tetragonal Ge2Si (I41/amd), neutral germanium vacancy, 30-atom simulation cell, Ge-rich chemical potentials by SCAN -> defect formation energy 3.60 eV
tetragonal BaAuIn2Ge(100) surface (I4mm), film thickness 4.7 Å by HSEsol (remark: doubtful: it includes the strain energy of another functional's geometry) -> surface energy 0.77 J/m2
Hf2Pt4Se8TeS3 (P1) by rev-vdW-DF2 -> hole mass (harmonic mean over directions) 0.866 m_e
tetragonal Cs5HBr4(100) surface (I4/mmm), film thickness 10.1 Å by HSE06 -> distance between the film's outermost nuclei 7.908 Å, shortest distance between two atoms 3.170 Å
tetragonal BaGd2PdO5(101) surface (P4/mbm), film thickness 4.4 Å by PBEsol -> calculated band gap 0.85 eV
cubic cobalt (Fm-3m) by WC -> density of states within about 0.4 eV of the Fermi level 1.157 states/eV per atom, spin polarisation near the Fermi level -65.44 %, largest spin moment on one atom 1.682 μB; vs lab value: Co (cubic close-packed (fcc), nanocrystalline, Fm-3m): ordered moment 1.8 μB (film, 21.6 nm, for Co, 300 K, SQUID magnetometry)
tetragonal Cu2InFeSe4 (I-42m), cadmium substitutional on copper, 1-in-8 replacement by AM05 (remark: doubtful: it includes the strain energy of another functional's geometry) -> substitution energy -0.52 eV
trigonal PtNiAl3 (P3m1) by optB88-vdW -> density of states within about 0.4 eV of the Fermi level 0.229 states/eV per atom
tetragonal CoPtNi3Al3 (P4mm), neutral aluminum vacancy (site 1 of 3), relative to the pure elements, supercell of 32 atoms by r2SCAN -> defect formation energy 2.47 eV
rhombohedral Ti3TaNb3C7 (R3m), nitrogen substitutional on carbon (site 5 of 7), 14.3% N substitution by TM -> density of states within about 0.4 eV of the Fermi level 0.326 states/eV per atom
orthorhombic NaHCN2 (Pbcm), neutral nitrogen vacancy (3-fold site), 40-site supercell by HSE06 -> calculated widest gap near the Fermi level 2.600 eV, calculated gap between filled and empty levels 2.600 eV, net spin moment of the cell 1 μB, largest spin moment on one atom 0.197 μB
tetragonal Na2BaSiSe4 (I-42m) by PET-OMat-S+D3(BJ) (machine-learned potential) -> volume 27.4 Å³/atom
monoclinic ZnGa2Se3Te (C2) by PET-OMat-S (machine-learned potential) -> shear modulus (Hill average) 22.60 GPa, Young's modulus (Hill average) 55.71 GPa, highest zone-centre vibration of the computed cell 235.2 cm⁻¹, Poisson's ratio (Hill average) 0.233, longitudinal speed of sound in a polycrystal 3.586 km/s, transverse speed of sound in a polycrystal 2.116 km/s
Au2In (I4/mcm), (101) surface, 11.4 Å film by PET-OMat-S (machine-learned potential) -> surface energy 0.56 J/m2
monoclinic Cu2NiSnO4 (P2/m) by HSE06 -> calculated widest gap near the Fermi level 2.012 eV, calculated gap between filled and empty levels 2.012 eV, largest spin moment on one atom 1.740 μB
tetragonal NbPt8 (I4/mmm), neutral oxygen interstitial, 27-atom simulation cell, Pt-rich chemical potentials by r2SCAN -> defect formation energy 1.91 eV
trigonal Fe2Co3Pt (P-3m1), neutral cobalt vacancy (14-fold site), relative to the pure elements, supercell of 36 atoms by MACE-MPA-0 (machine-learned potential) -> defect formation energy 1.48 eV
aluminum chloride, lead substitutional on aluminum in a sheet, 1-in-8 replacement by HSE06 -> substitution energy 3.89 eV
monoclinic GaAl3P2Sb2(010) surface (Cm), film thickness 4.1 Å by TM -> electron affinity 3.70 eV
tetragonal BaSc2Pt2 (I4/mmm), zirconium substitutional on scandium, 1-in-10 replacement by vdW-DF2 (remark: doubtful: it includes the strain energy of another functional's geometry) -> substitution energy 0.75 eV
hexagonal Mn2IrN(11-20) surface (P-6m2), film thickness 11.9 Å by r2SCAN (remark: doubtful: the cells may be in different spin or electronic states, so their differences needn't come from the stated change) -> density of states within about 0.2 eV of the Fermi level 0.539 states/eV per atom, spin polarisation near the Fermi level 33.19 %
monoclinic HgZn3SSe3(010) surface (Cm), film thickness 4.0 Å by HSE06 -> electron affinity 3.39 eV
monoclinic HfSbSe4 (C2/m), neutral antisite antimony on the hafnium sublattice, 36-site supercell by r2SCAN+D3(BJ) -> density of states within about 0.4 eV of the Fermi level 0.315 states/eV per atom
tetragonal Ti2In5 (P4/mbm) by optPBE-vdW -> density of states within about 0.4 eV of the Fermi level 0.720 states/eV per atom